Calculated properties

We ran PW91 on delta-hafnium mononitride (remark: without LO-TO splitting) and found that its highest-frequency Γ mode without LO–TO splitting is 464 cm⁻¹.
We ran MACE-MPA-0 (machine-learned potential) on Mn5NiSnGe [Amm2] (remark: without LO-TO splitting) and found that its highest-frequency Γ mode without LO–TO splitting is 234 cm⁻¹.
We ran DFT-PBEsol on rock-salt titanium monocarbide [Fm-3m] (under 4 GPa pressure) (remark: without LO-TO splitting) and found that its highest-frequency Γ mode without LO–TO splitting is 554 cm⁻¹.
We ran DFT-PBE on NbMo [Cmmm] (under 8 GPa pressure) (remark: without LO-TO splitting) and found that its highest-frequency Γ mode without LO–TO splitting is 260 cm⁻¹.
When Ga4Al2N5As [P3m1] is calculated with SevenNet-0 (machine-learned potential) (remark: without LO-TO splitting), the highest-frequency Γ mode without LO–TO splitting is 723 cm⁻¹.
When 2H-tungsten telluride is calculated with vdW-DF-C09 (remark: without LO-TO splitting), the highest-frequency Γ mode without LO–TO splitting is 248 cm⁻¹.
We ran GFN1-xTB (tight binding) on ZrNb7 [P2/m] (remark: doubtful: it relaxed to a cell whose proportions differ from the given one's by over 8%; without LO-TO splitting) and found that its highest-frequency Γ mode without LO–TO splitting is 239 cm⁻¹.
We ran DFT-r2SCAN on AlI3O9 [P6_3] (remark: without LO-TO splitting) and found that its highest-frequency Γ mode without LO–TO splitting is 841 cm⁻¹.
We ran SevenNet-l3i5 (machine-learned potential) on ZrNbCSi [R3m] (remark: without LO-TO splitting) and found that its highest-frequency Γ mode without LO–TO splitting is 545 cm⁻¹.
When Nb6PbGe [P-6m2] is calculated with SevenNet-0 (machine-learned potential) (remark: without LO-TO splitting), the highest-frequency Γ mode without LO–TO splitting is 183 cm⁻¹.
When cubic BaZrO3 [Pm-3m] (at 4.5 GPa) is calculated with DFT (LDA) (remark: without LO-TO splitting), the highest-frequency Γ mode without LO–TO splitting is 558 cm⁻¹. In the lab, BaZrO3 (cubic perovskite, Pm-3m) at ambient pressure shows a highest zone-centre phonon of 516 cm⁻¹ (single crystal, infrared reflectivity with Kramers-Kronig analysis).
We ran r²SCAN+rVV10 on SnSbBr [P3m1] (remark: without LO-TO splitting) and found that its highest-frequency Γ mode without LO–TO splitting is 172 cm⁻¹.
We ran DFT-r2SCAN on Ge3Sn [C2/m] (remark: without LO-TO splitting) and found that its highest-frequency Γ mode without LO–TO splitting is 274 cm⁻¹.
We ran DFT-PBEsol on SrGeCO [P3m1] (remark: without LO-TO splitting) and found that its highest-frequency Γ mode without LO–TO splitting is 544 cm⁻¹.
We ran PET-MAD-S 1.6 (machine-learned potential) on ScNbSi2 [Pmn2_1] (biaxial ε∥ = -1.2%, (010) plane) (remark: without LO-TO splitting) and found that its highest-frequency Γ mode without LO–TO splitting is 442 cm⁻¹.
When Y2InN3 [Immm] is calculated with PET-OMat-S+D3(BJ) (machine-learned potential) (remark: without LO-TO splitting), the highest-frequency Γ mode without LO–TO splitting is 515 cm⁻¹.